crystal & space group & theory & remark & result & measured \\
\hline
rubidium triborate (RbB3O5) & P212121 & DD-r2SCANH with spin-orbit coupling & - & excess of the least direct gap over the band gap by DD-r2SCANH 0.01 eV & - \\
B3Ti2 & Cmcm & PBEsol & - & formation energy -1.03 eV/atom & - \\
P4S & Amm2 & r²SCAN & - & electronic permittivity 5.42; lowest optical vibration at Γ 47 cm⁻¹; highest vibration at Γ, with the longitudinal shift 481 cm⁻¹ & - \\
AlBiH2Rb2 & Imm2 & r²SCAN & - & formation energy -0.41 eV/atom & - \\
thallium bismuth selenide (TlBiSe2) & R-3m & r2SCAN+rVV10 & - & lowest optical vibration 44 cm⁻¹; highest vibration at Γ, with the longitudinal shift 160 cm⁻¹ & - \\
InAsO4·H2O & P-1 & r2SCAN+rVV10 & - & volume 10.7 Å³/atom & - \\
hexagonal ReB2 & P63/mmc & PBEsol & - & product of λ and the phonons' mean square energy 569 meV²; logarithmic mean energy of the phonons that couple 34.9 meV & - \\
Br2CSc2 & P-3m1 & r2SCAN+rVV10 & - & hole mass in the heaviest direction 12.41 mₑ; holes' distance to the next band at their edge 0.00 eV; electrons' least distance to the next band, among the states near their edge 2.87 eV; holes' least distance to the next band, among the states near their edge 0.00 eV; mean hole mass within the layers 0.78 mₑ & - \\
perovskite NNdO2Ti & - & r²SCAN & 4f moments left out & net magnetic moment 0.00 μB/atom & - \\
O6Pb2TaY & Fm-3m & r²SCAN & - & volume 14.7 Å³/atom & - \\
AuCaSb & P63mc & r²SCAN & - & volume 25.1 Å³/atom & AuCaSb (P63/mmc): volume = 23.85 Å³/atom (diffraction) \\
Ca2InN & Cmcm & r2SCAN+rVV10 & - & width of the hyperbolic range of photon energy 1.19 eV; chroma C* 4; lightness L* 72; redness a* 3; yellowness b* 3; least plasma energy over polarisations 0.55 eV & - \\